Within DFT-r2SCAN, Ga2NiLa(111) surface [Cmmm] (ISPIN = 1) is found to have a specific surface energy of 1.23 J/m^2.

Co12Mn5Y2(01-12) surface [R-3m] was studied in DFT-r2SCAN, where its specific surface energy equals 1.82 J/m^2.

SrCrF4 [I4/mcm] was studied in DFT-HSE06 (remark: the magnetic order is undecided), where its total magnetic moment per atom equals 0.67 Bohr magnetons per atom.

ScMoO4 [P-1] (no spin) was studied in DFT-r2SCAN, where its volume equals 11.5 Å³ per atom.

Within DFT-r2SCAN, Ho5BTe4 [I4] is found to have a formation energy of -1.34 eV atom⁻¹.

orthorhombic CaZrO3 [Pnma] was studied in a hybrid's calculation of manganese's light (HSE06 ΔSCF on r2SCAN+U's structure, scaled to measurement), where its Mn²⁺ emission energy equals 1.888 eV.

SrO2 (strontium peroxide) [Pnma] was studied in G0W0 with spin-orbit coupling, where its theoretical bandgap energy equals 5.86 eV.

Tl7S5 [C2/m] was studied in DFT-r2SCAN, where its ρ equals 7.46 g/cm³, its E_hull (compound itself excluded from the hull) equals 59 meV/atom, its cohesive energy equals 2.76 eV atom⁻¹ and its Fermi-level density of states equals 0.41 per eV per atom.

Within the study of a defect in DD-RSH-CAM (with r2SCAN+rVV10's lattice and size correction), a H interstitial (H_i) in SO2 (sulfur dioxide) [Aea2] is found to have a defect acceptor ionization energy EA − EV from DD-RSH-CAM of 6.02 eV, a DD-RSH-CAM depth of the defect's deepest level from the nearer band edge of 3.28 eV, a DD-RSH-CAM donor level of Hi below the conduction band minimum of 3.28 eV and a DD-RSH-CAM formation energy of H_i⁺ at the VBM referenced to H2 gas of -3.08 eV.

UNa2GeO6 [P42/m] was studied in DFT-HSE06, where its theoretical bandgap energy equals 4.54 eV.

Bi4Ge3O12 (bismuth germanate) [I-43d] was studied in an optimally tuned hybrid (PBE-based, with a spin-orbit correction), where its theoretical Eg^dir − Eg (optimally tuned hybrid) equals 0.05 eV.

CuNaS2 [P21/c] was studied in r2SCAN+rVV10, where its total magnetic moment per atom equals 0.00 Bohr magnetons per atom.